Computed values

| formula | symmetry | case | theory | result | expt. |
|---|---|---|---|---|---|
| CoNi4 intermetallic | I4/m | - | MACE-MPA-0 (machine-learned potential) | G_Hill 106.0 GPa; VRH Young's modulus 273.9 GPa; elastic modulus C11 337.7 GPa; elastic modulus C12 148.1 GPa; elastic modulus C13 174.1 GPa; elastic modulus C33 305.8 GPa | - |
| Ru2CuAl4 intermetallic | I4/mmm | - | PET-OMat-S (machine-learned potential) | G_Hill 47.51 GPa; VRH Young's modulus 127.1 GPa; elastic modulus C11 166.6 GPa; elastic modulus C12 155.3 GPa; elastic modulus C13 72.33 GPa; elastic modulus C33 238.3 GPa | - |
| copper vanadium gallium oxide Cu2VGaO4 | P-6m2 | - | r²SCAN | atomic volume 10.9 Å^3/atom | - |
| Fe7Co intermetallic | I4/mmm | - | HSE | magnetic moment 2.63 μB per atom | - |
| vacancy-ordered double perovskite Cs2PtI6 | - | biaxial ε∥ = -0.75%, (111) plane | GGA-PBEsol | computed band gap 0.32 eV | unstrained Cs2PtI6 (Fm-3m): optical gap = 1.3 eV (powder, UV-vis-NIR with integrating sphere) |
| zinc lead selenide Zn2PbSe4 | I-42m | - | HSE | computed band gap 0.35 eV | - |
| gallium selenide GaSe2 | P1 | under uniaxial strain of +1.6% in the [100] direction | r²SCAN | conduction-band effective mass 0.24 mₑ | - |
| Ag2S3 | Immm | - | GGA-PBEsol | atomic volume 18.5 Å^3/atom | - |
| Ba4Pd intermetallic | Pm-3m | - | GGA-PBEsol | lowest q = 0 optical phonon frequency ν_opt (minus sign if imaginary) 41.42 1/cm | - |
| lanthanum lead nitride La3PbN2 | I4/mmm | - | mBEEF | atomic volume 24.5 Å^3/atom | - |
| CuP2MoSe6 | C2 | - | r2SCAN+rVV10 | atomic volume 22.8 Å^3/atom | - |
| titanium lead nitride Ti2PbN | R-3m | - | r2SCAN-L | atomic volume 15.4 Å^3/atom | - |
| ordered Hg0.5Zn0.5S | R3m | - | AM05 | lowest q = 0 optical phonon frequency ν_opt (minus sign if imaginary) 44.20 1/cm | - |
| Ca2VCrF10 | P-1 | at 6 GPa | OFR2 | magnetic moment 0.36 μB per atom | - |
| Co7Au intermetallic | Fm-3m | - | WC | electronic density of states near the Fermi level (within about 0.2 eV) 1.253 states/eV per atom; spin polarization P close to the Fermi level -78.51 %; maximum site-projected spin moment 1.746 Bohr magnetons | - |
| ordered Ge0.875Si0.125 | P-4m2 | biaxial ε∥ = -1.6%, (001) plane | GFN1-xTB (tight binding) | atomic volume 23.7 Å^3/atom | - |